{"formula": "fcc Ir", "sg": "Fm-3m", "xc": "LDA", "C44 [GPa]": 297.6, "VRH Poisson's ratio": 0.247, "longitudinal sound speed in the polycrystalline material [km s⁻¹]": 5.558, "transverse acoustic velocity vT in polycrystalline form [km s⁻¹]": 3.219, "Debye temperature (elastic) [K]": 442.8, "experiment": "C44 = 256 GPa (single crystal, 300 K), Poisson's ratio = 0.26 (fcc, 293 K), longitudinal speed of sound = 5.32 km/s (polycrystal), transverse speed of sound = 3.14 km/s (cubic, 0 K), Debye temperature = 420 K (calorimetric, limit T to 0 K)"}
{"formula": "Li2 Nb1 O6 Ta1", "sg": "No. 148", "case": "biaxial ε∥ = +3%, (0001) plane", "xc": "PBE", "average volume per atom [A^3/atom]": 11}